Calculated properties

Q: What does HLE17 give for Cr5Ir (space group P4/mmm)?
A: The net spin moment is 3.3 μB per atom.

Task: estimate the DFT-r2SCAN result for Nb6Fe7 (space group R-3m) (at p = 2 GPa).
Answer: net spin moment 0.9 μB per atom

Task: estimate the DFT-r2SCAN result for CeSn (space group Pm-3m).
Answer: net spin moment 0.7 μB per atom

Task: estimate the DFT-r2SCAN result for Ti2FePd9 (space group P4/mmm) (applied [001]–[100] shear of +4.5%).
Answer: net spin moment 0.4 μB per atom

As measured, CoPt (L1_0, P4/mmm) at ambient pressure has a saturation moment per atom of 0.95 μB (sample only partially ordered, neutron diffraction).
Task: estimate the DFT (LDA) result for CoPt (space group R-3m) (at p = 10 GPa).
Answer: net spin moment 1.0 μB per atom

Q: What does LDA+SOC give for Fe2Ni9As (space group P4/mmm)?
A: The net spin moment is 0.8 μB per atom.

Task: estimate the BEEF-vdW result for TiCu2Al (space group P4/mmm) (P4/mmm site ordering, fraction of unlike pairs = 33%).
Answer: net spin moment 0.2 μB per atom

Q: What does optB88-vdW give for NbMn2Te6 (space group C2/m)?
A: The net spin moment is 0.5 μB per atom.

Q: What does DFT-HSE06 give for CuPbF6 (space group P-3) (remark: doubtful)?
A: The net spin moment is 0.0 μB per atom.

Q: What does rev-vdW-DF2 give for VMo2O8 (space group P-3m1)?
A: The net spin moment is 0.1 μB per atom.

Task: estimate the DFT-r2SCAN result for ZrNb2VN4 (space group P2/m) (ferromagnetic (001) sheets with alternating magnetization).
Answer: net spin moment 0.0 μB per atom

Q: What does DFT-HSE06 give for BaMn2F6 (space group P-31m) (++− spin pattern)?
A: The net spin moment is 0.4 μB per atom.

Q: What does DFT-HSE06 give for Fe3Pt12Al (space group P4/mmm)?
A: The net spin moment is 0.4 μB per atom.

Task: estimate the HISS result for Mn2CrGeS6 (space group R3) (uniaxially strained by +4.5% along [0001], zero transverse strain).
Answer: net spin moment 1.1 μB per atom

Task: estimate the v2-sregTM result for Pt2PdMn3 (space group P3m1) (ferromagnetic (11-20) sheets with alternating magnetization).
Answer: net spin moment 0.0 μB per atom

Task: estimate the BEEF-vdW result for Fe5CoGa2 (space group Pbam).
Answer: net spin moment 1.6 μB per atom

Q: What does HSE03 give for CrPt5 (space group Pm) (+2.4% uniaxial strain along [010])?
A: The net spin moment is 0.0 μB per atom.

Task: estimate the WC result for BaCoS2O8 (space group R-3).
Answer: net spin moment 0.2 μB per atom

Q: What does LC-ωPBE give for stannite-type CuMn2InSe4 (space group I-42m) (+0.5% uniaxial strain along [110])?
A: The net spin moment is 0.0 μB per atom.

Task: estimate the DFT-PBEsol result for WMo2Co2 (space group I4mm).
Answer: net spin moment 0.3 μB per atom

Task: estimate the PBEsol+SOC result for Pt5NiAu4 (space group P4/mmm).
Answer: net spin moment 0.1 μB per atom

Q: What does r2SCAN-L give for Nb2SnVS8 (space group Pmm2) (remark: doubtful)?
A: The net spin moment is 0.2 μB per atom.

Task: estimate the DFT-r2SCAN result for YTiGe (space group I4/mmm).
Answer: net spin moment 0.6 μB per atom

Task: estimate the r2SCAN+SOC result for NiAs-type CrS (fixed TiS cell).
Answer: net spin moment 1.8 μB per atom

Q: What does TASK give for MgNiO2 (space group Pmmm)?
A: The net spin moment is 0.0 μB per atom.

Q: What does DFT-r2SCAN give for CoB2PbO6 (space group R-3)?
A: The net spin moment is 0.3 μB per atom.

Q: What does DFT-HSE06 give for Mn2Au4Cu3 (space group C2/m)?
A: The net spin moment is 1.0 μB per atom.

Q: What does DFT (LDA) give for U2Ni2In (space group P4/mbm) (+0.8% isotropic strain within the (001) plane)?
A: The net spin moment is 0.4 μB per atom.

Task: estimate the AM05 result for Mn2Ga3 (space group P4/m) (ferromagnetic order).
Answer: net spin moment 1.0 μB per atom

In the lab, TiFeCoSi (F-43m) shows a saturation moment per atom of 0.3108 μB (magnetometry).
Task: estimate the OFR2 result for TiFeCoSi (space group F-43m).
Answer: net spin moment 0.2 μB per atom

Q: What does PBEsol+SOC give for antifluorite K2ReCl6 (space group Fm-3m) (remark: not the ground state)?
A: The net spin moment is 0.3 μB per atom.

Q: What does DFT-r2SCAN give for LiLa2RuO6 (space group C2/m) ((001) biaxial strain, ε∥ = -3.6%, ε⊥ = 0)?
A: The net spin moment is 0.3 μB per atom.